| Crystal | Symmetry | Case | Method | Remark | Result | experiment |
|---|---|---|---|---|---|---|
| rock salt BaSe | Fm-3m, no. 225 | - | PBE | - | volume 37.2 A^3/atom | volume 35.94 Å³/atom (diffraction) |
| In3La | P4/mmm, no. 123 | at the lattice parameters of Li3La | r2SCAN | - | bulk elastic modulus 47 GPa | - |
| WMo3S4Se4 | P3m1, no. 156 | uniaxially strained by +3% along [11-20] | PET-MAD-S 1.6+D3(BJ) (machine-learned potential) | - | volume 19.6 A^3/atom | - |
| PbAl2TiO6 | Imm2, no. 44 | - | MACE-MPA-0+D3(BJ) (machine-learned potential) | without LO-TO splitting | highest optical phonon frequency at Γ 792 1/cm | - |
| K5AgSe3 | P-62m, no. 189 | - | PBEsol | - | ΔH_f -0.83 eV atom⁻¹ | - |
| InAlPSb | Pmm2, no. 25 | - | RPBE | - | calculated smallest direct gap 0.245 eV | - |
| face-centered cubic Zr | - | - | PBE | - | N(E) within ~0.2 eV of E_F 1.521 states/eV per atom; ⟨v_F⟩ 4.771 10⁵ m/s | - |
| HfTaC2 | R-3m | -1% biaxial strain in the (0001) plane | PBE | - | N(E) within ~0.2 eV of E_F 0.223 states/eV per atom; energy difference ΔE with respect to the unstrained lattice 4.497 meV per atom; direction-averaged in-plane stress σ_ip (positive for tension) -6.101 GPa | - |